| Crystal | Symmetry | System | Method | Remark | Result | experimental value |
|---|---|---|---|---|---|---|
| CdZnGeSe4 | I-4 | -1.2% uniaxial strain along [100] | r²SCAN | - | energy relative to the unstrained cell 0.336 meV/atom; uniaxial stress, positive in tension -0.341 GPa | - |
| SnSiGe2 | Fmm2, No. 42 | biaxially strained by +4.5% in the (010) plane | GFN1-xTB (tight binding) | - | volume 27 Å³ per atom | - |
| CsK4CuO2S | P4/mmm, No. 123 | - | MACE-MPA-0 (machine-learned potential) | - | bulk modulus 21 GPa | - |
| Mg2Zn2S3Te | P3m1 | at 4 GPa | GGA-PBEsol | - | volume 22 Å³ per atom | - |
| Mg3Zn4O7 | R3m | - | r2SCAN+D3(BJ)-ATM | - | hole mass (harmonic mean over directions) 0.951 m_e | - |
| 2H-vanadium diselenide | P6_3/mmc, No. 194 | - | HSE03 | - | calculated band gap 0.5 eV | - |
| strontium pyrotantalate (Sr2Ta2O7) | Cmcm, No. 63 | under 20 GPa | PET-MAD-S 1.6 (machine-learned potential) | - | volume 12 Å³ per atom | Sr2Ta2O7 (Cmc21) at ambient pressure: volume = 13.84 Å³/atom (diffraction) |
| Ti6HfAl | P-6m2, No. 187 | - | PBEsol+DMFT | - | largest lasting moment of a d shell in the paramagnet 0.174 μB; largest instantaneous moment of a d shell 1.673 μB; mass enhancement of the quasiparticles 1.198 | - |
| Cr2MoCo | Fm-3m, No. 225 | - | MACE-MPA-0 (machine-learned potential) | - | volume 13 Å³ per atom | - |
| In5AsP2SO2 | Pmm2, No. 25 | - | MACE-MPA-0+D3(BJ) (machine-learned potential) | - | volume 25 Å³ per atom | - |
| B2NAs | R3m, No. 160 | - | GGA-PBEsol | - | density 4.774 g/cm³; mean distance to the nearest neighbour 1.717 Å; lattice constant a 3.007 Å; lattice constant c 29.47 Å; mean distance from the As site to its 4 nearest neighbours 1.957 Å | - |
| Ba2EuCaMg2 | I4/mmm, No. 139 | - | GGA-PBEsol | not the ground state | calculated band gap 0.0 eV | - |
| Al2NP | Pmc2_1, No. 26 | - | HSE | - | calculated smallest direct gap 1.615 eV | - |
| SnGe5 | Imm2, No. 44 | biaxially strained by +1.5% in the (010) plane | r²SCAN | without LO-TO splitting | highest zone-center phonon frequency 278 cm⁻¹ | - |
| CsRb2AgF4 | Imm2, No. 44 | - | GGA-PBEsol | doubtful: the cell and its end members may not have kept one structure | energy of mixing from Cs3AgF4 and Rb3AgF4 in the Immm structure 10.64 meV/atom | - |
| Fe7Al2 | P-3m1, No. 164 | under 9 GPa | HSE | - | net magnetic moment 2.0 μB per atom | - |
| Cs2AgBr | P4/mmm, No. 123 | - | HSE | - | volume 45 Å³ per atom | - |
| FrBiBr6 | R-3, No. 148 | - | GGA-PBEsol | without LO-TO splitting | highest zone-center phonon frequency 151 cm⁻¹ | - |
| PtNiSe4 | C2/m, No. 12 | - | PBEsol+DMFT | - | largest lasting moment of a d shell in the paramagnet 0.089 μB; largest instantaneous moment of a d shell 0.985 μB; mass enhancement of the quasiparticles 1.093 | - |
| Ag3BiS4 | I-42m | on the lattice of Ag3BiSe4 | GGA-PBEsol | - | density of states within about 0.2 eV of the Fermi level 0.739 states/eV per atom | - |
| Ba3CaRu2O9 | P-3m1 | - | AM05 | - | density of states within about 0.4 eV of the Fermi level 0.618 states/eV per atom | - |
| chalcopyrite BeSnAs2 | - | - | GGA-PBEsol | without LO-TO splitting | highest zone-center phonon frequency 534 cm⁻¹ | - |
| HfTaW2Mo4 | P4/mmm, No. 123 | - | r²SCAN | - | formation energy -0.1 eV per atom | - |
| Rb2KNaAu4Se2S2 | Imm2, No. 44 | - | r²SCAN | - | hole mass (harmonic mean over directions) 0.889 m_e; highest zone-centre vibration of the computed cell 327.4 cm⁻¹ | - |